DFT results

tetragonal Cr₃FeCo₄ (space group No. 139) | DFT (r2SCAN) (remark: doubtful: the cell isn't fully relaxed) | electronic density of states near the Fermi level (within about 0.4 eV): 0.952 states/eV per atom | spin polarization P close to the Fermi level: -33.92 % | largest single-site spin moment (m_max): 2.648 μ_B
monoclinic Zr₄HfAlN₆ (space group No. 12) | DFT (PBEsol) | atomic volume: 12.5 Å³ per atom
FeSi-type RuSi (space group P213), +1.6% uniaxial strain along [110] | DFT (PBEsol) | calculated smallest direct gap: 0.311 eV; vs expt.: unstrained RuSi (P213): band gap 0.26 eV (electrical transport)
trigonal Cu₅Pt₇ (space group No. 156) | EAM (force field) (remark: without LO-TO splitting) | highest phonon wavenumber at q = 0 (without LO–TO splitting): 268 cm-1
orthorhombic KAg₃F₆ (space group No. 65) | DFT (r2SCAN) | unit-cell edge length a: 7.868 Å | lattice parameter b: 11.62 Å | crystal density: 4.831 g/cm^3 | mean NN distance: 2.172 Å
orthorhombic SiO₂ (space group No. 19), +1% biaxial strain in the (010) plane | DFT (r2SCAN) | d_max from Si to its first coordination shell: 1.613 Å
monoclinic ordered In₀.₃₇₅Ga₀.₅Al₀.₁₂₅As (space group No. 6) | PET-OMAD-S (machine-learned potential) | θD from elastic constants: 275.4 K
CoCu11 (space group C2/m) | PET-OMat-S (machine-learned potential) (remark: without LO-TO splitting) | highest phonon wavenumber at q = 0 (without LO–TO splitting): 258 cm-1
hexagonal Hf₂V₃N₅ (space group No. 187) | DFT (PBEsol) | electronic density of states near the Fermi level (within about 0.2 eV): 0.396 states/eV per atom
rhombohedral MgCN₂ (space group No. 166), -2% uniaxial strain along [0001] | DFT (r2SCAN) | harmonic average of the effective mass of holes over crystal directions: 1.157 m_e | strain energy Es: 4.993 meV atom⁻¹ | tension-positive uniaxial stress: -7.274 GPa
monoclinic YScO₄ (space group No. 8), -1% biaxial strain in the (001) plane | DFT (PBEsol) | strain energy Es: 2.116 meV atom⁻¹ | mean biaxial stress (tension positive): -2.736 GPa
Cu3Sn (space group P63/mmc) | DFT (r2SCAN) | heat of formation: 0.02 eV/atom; vs expt.: Cu3Sn (phase not stated): formation enthalpy -8 kcal/mol (298 K)
monoclinic Sr₂CPNIBr (space group No. 6) | hybrid DFT (HSE06) | calculated energy band gap: 3.78 eV
cubic NiPt₃Si₈ (space group No. 221), +2.4% biaxial strain in the (110) plane | hybrid DFT (HSE06) | calculated energy band gap: 0.00 eV
orthorhombic FeCo₂PtNi₄ (space group No. 47) | PET-OMat-S (machine-learned potential) (remark: without LO-TO splitting) | highest phonon wavenumber at q = 0 (without LO–TO splitting): 261 cm-1
tetragonal BaCdAsF (space group No. 129) | GW (G0W0 from r2SCAN) | calculated energy band gap: 1.77 eV